Calculated properties

Q: What does rev-vdW-DF2 give for Zn3Ni3Si (R-3m) (in the Ni3Zn3Ga lattice)?
A: The largest atomic spin magnetic moment is 0.000 μB.

Q: What does PBEsol+U give for LaMoO4 (C2/c)?
A: The largest atomic spin magnetic moment is 0.869 μB.

Q: What does HSE give for NaErO2 (I41/amd)?
A: The largest atomic spin magnetic moment is 2.977 μB.

Q: What does HSE give for OsLiF6 (P312) (remark: doubtful: two programs disagree under PBEsol)?
A: The largest atomic spin magnetic moment is 1.727 μB.

When RuLa2LiO6 (P21/c) is measured, the ordered moment is 2.2 μB (for Ru, give or take 0.2, by neutron diffraction).
Q: What does PBEsol+SOC give for RuLa2LiO6 (C2/m) (remark: not the ground state)?
A: The largest atomic spin magnetic moment is 1.876 μB and the maximum magnitude of the site-projected orbital moment is 0.024 μB.

Experimentally, MnSe2 (pyrite, Pa-3) has an ordered moment of 5 μB (for Mn).
Q: What does r2SCAN+SOC give for MnSe2 (P63/mmc) (remark: not the ground state)?
A: The largest atomic spin magnetic moment is 3.531 μB and the maximum magnitude of the site-projected orbital moment is 0.025 μB.

Task: estimate the r²SCAN result for IrBa (R-3m).
Answer: largest atomic spin magnetic moment 0.525 μB

Task: estimate the r²SCAN result for GaCoMn2 (P4mm) (in the Mn2CoAl lattice) (remark: doubtful: a reported test of magnetic order or of stability may not show what is said of it).
Answer: largest atomic spin magnetic moment 3.440 μB